crystal & space group & case & method & remark & result & measured \\
\hline
RuPdSi (ruthenium palladium silicide) & P4/nmm & - & SevenNet-0 (machine-learned potential) & doubtful: it relaxed to a cell whose proportions differ from the given one's by over 8% & volume 15 Å^3/atom & - \\
D022 TaPd$_3$ & - & - & DFT-r2SCAN & - & volume 15 Å^3/atom & volume 15.01 Å³/atom (diffraction) \\
Pb$_3$SnS$_4$ (lead tin sulfide) & Cmmm & - & SCAN & doubtful: it includes the strain energy of another functional's geometry & total energy with respect to the C2/m configuration with 42% unlike-atom pairs 0.450 meV per atom & - \\
α-germanium selenide & Pnma & under biaxial strain of +3% in the (001) plane & LMBJ & - & theoretical E$_{gap}$ 1.1 eV & unstrained GeSe (orthorhombic, Pnma): band gap 1.14 eV (single crystal) \\
trirutile lithium hexafluorotitanate & - & at 3 GPa & DFT-PBEsol & - & ε$_s$ 8 & - \\
intermetallic Ti$_4$RhCu & Cmmm & - & DFT-r2SCAN & - & crystal density 6.488 g/cm3; average nearest-neighbor distance 2.674 angstrom; a-axis length 4.292 angstrom; lattice parameter b 9.955 angstrom; c-axis length 4.288 angstrom; average of the 13 shortest interatomic distances from the Ti site 2.860 angstrom & - \\
silver thiophosphate (Ag$_3$PS$_4$) & Pmn2$_1$ & -2.4% strain applied along the [010] axis & PBEsol+D3 & - & average electron effective mass 0.22 m0 & - \\
intermetallic Ba$_4$PtAu & C2/m & - & DFT-HSE06 & - & volume 49 Å^3/atom & - \\
intermetallic MnPtNi$_2$ & P4/mmm & - & DFT-PBEsol & - & local orbital moment on the most magnetic species 0.083 Bohr magnetons; Poisson's ratio (Voigt–Reuss–Hill average) 0.291; longitudinal wave velocity of the polycrystalline aggregate 5.281 km s⁻¹; transverse sound velocity v$_t$ of the polycrystalline aggregate 2.866 km s⁻¹; elastic-constant Debye temperature T$_D$ 414.5 K & - \\
ordered Sc$_{4.5}$Al$_{1.5}$N & P-3m1 & at 12 GPa & MACE-MPA-0 (machine-learned potential) & - & volume 17 Å^3/atom & - \\
ordered Ba$_{0.375}$Sr$_{0.625}$TiO$_3$ & P4/mmm & under biaxial strain of +1.5% in the (110) plane & DFT-r2SCAN & - & volume 13 Å^3/atom & - \\
ScBiS$_3$ (scandium bismuth sulfide) & P-1 & P-1 chemical order, 58% hetero-pairs & WC & doubtful: it includes the strain energy of another functional's geometry & energy difference ΔE with respect to the P21/m ordered configuration 14.91 meV per atom & - \\